Computed values

Formula	Symmetry	Case	Functional	Remark	Result	lab value
Cu2PtPd5	I4/mmm	-	EAM (force field)	-	atomic volume 14 A^3/atom	-
TaLaBa2O6	R-3	-1.2% (10-10) biaxial strain	HSE06	-	lowest zone-center optical phonon frequency (negative if imaginary) 54.33 cm-1	-
BiAgF4	P4/mmm	-	r2SCAN	-	formation enthalpy -2.1 eV atom⁻¹	-
AlPt4Cd3	I4/mmm	-	HSE06	-	formation enthalpy -0.6 eV atom⁻¹	-
Zr2ScMg	P4mm	-	PBEsol	-	electrical resistivity at 300 K 86 μΩ-cm	-
SrAu2Al	R-3m	-	r²SCAN+SOC	-	atomic volume 24 A^3/atom	-
Ag2IrY3	P-3m1	-	PBEsol	-	density of electronic states g(E) within roughly 0.2 eV on either side of the Fermi level 0.672 states/eV per atom; VRH shear modulus G 34.98 GPa; Hill-averaged Young's modulus 93.62 GPa; stiffness matrix element C11 145.5 GPa; stiffness matrix element C12 81.36 GPa; stiffness matrix element C13 65.80 GPa	-
SnW2S3Se3	Cm	+0.8% (001) biaxial strain	PET-OMat-S+D3(BJ) (machine-learned potential)	-	atomic volume 21 A^3/atom	-
PdCaO3	P63mc	-	MS1	doubtful	conduction-band effective mass 2.96 mₑ	-
Hg4MgSTe4	I-4m2	-	r2SCAN	-	lowest zone-center optical phonon frequency (negative if imaginary) 10.33 cm-1	-
NiSi2	Fm-3m	-2.25% biaxial strain in the (110) plane	GFN1-xTB (tight binding)	-	atomic volume 15 A^3/atom	unstrained NiSi2 (Fm-3m): volume = 13.17 Å³/atom (diffraction)
K6O2S	P-31m	-	r2SCAN	-	lowest zone-center optical phonon frequency (negative if imaginary) 29.49 cm-1	-
Zn2Au2Sr	I4/mmm	-	optPBE-vdW	-	lowest zone-center optical phonon frequency (negative if imaginary) 52.57 cm-1	-
post-perovskite SnCaO3	-	-	PBEsol	-	Debye temperature from elastic constants 514.6 K	-
Gd3ScO	Pm-3m	-	HISS	not the ground state	B0 71 GPa	-
AlBN2	Cm	+1% (100) biaxial strain	HSE06	-	calculated band gap 4.1 eV	-
ZnLiNaSe2	Cm	-	LDA+U	-	atomic volume 19 A^3/atom	-
InSc3N4	Cmmm	+1.5% (001) biaxial strain	r2SCAN	-	atomic volume 12 A^3/atom	-
AlIrCoTa	Pmmm	-	PBEsol	-	calculated band gap 0.0 eV	-
wurtzite GaAs	P63mc	+1.5% biaxial strain in the (11-20) plane	HSE06	-	lowest zone-center optical phonon frequency (negative if imaginary) 63.03 cm-1	-
CoRu2Mo	P4/mmm	-	r2SCAN	-	ρ_calc 11.29 g/cm^3; average nearest-neighbor distance ⟨dNN⟩ 2.643 Å; length of lattice vector a 3.760 Å; cell length c 3.715 Å; mean distance between the molybdenum site and the 12 closest atoms 2.648 Å	-
CaHg3F8	Pm-3m	-	B3PW91	-	calculated band gap 3.9 eV	-
InAuS2	R-3m	-	PET-MAD-S 1.6+D3(BJ) (machine-learned potential)	-	formation enthalpy -0.6 eV atom⁻¹	-
2H-CuGaO2	P63/mmc	-	r2SCAN	-	formation enthalpy -1.5 eV atom⁻¹	-
PtBa2O4	Pbam	-	PBEsol	-	B0 95 GPa	-
Mg2Cu3S4Te	R3m	-1.5% uniaxial strain along [0001]	r²SCAN-L	-	density of electronic states g(E) within roughly 0.2 eV on either side of the Fermi level 0.707 states/eV per atom	-
NiPt2Fe	P4/mmm	uniaxial [001] strain of -1.5%	OFR2	-	density of electronic states g(E) within roughly 0.2 eV on either side of the Fermi level 0.778 states/eV per atom; average Fermi velocity 3.627 10⁵ m/s; spin polarization near EF -55.13 %; maximum spin magnetic moment on a single atom 3.194 μB; strain energy Es 1.661 meV atom⁻¹; longitudinal stress in uniaxial tension (+) or compression (−) -2.469 GPa	-
Na2CsBN2	I4/mmm	-	PBEsol	-	atomic volume 16 A^3/atom	-
ZrAg2F6	P-31m	-	r2SCAN	-	ρ_calc 4.938 g/cm^3; average nearest-neighbor distance ⟨dNN⟩ 2.115 Å; length of lattice vector a 5.583 Å; mean distance between the silver site and the 6 closest atoms 2.451 Å	-
Ag2ZnSiS4	Pc	-	PBEsol+D3(BJ)	-	atomic volume 20 A^3/atom	-
GaCa4P	P4/mmm	-	PET-MAD-S 1.6 (machine-learned potential)	without LO-TO splitting	ω_max(Γ) 206 cm-1	-
FrTlI2	R-3m	-	PBEsol	-	total (electronic + ionic) dielectric constant 10	-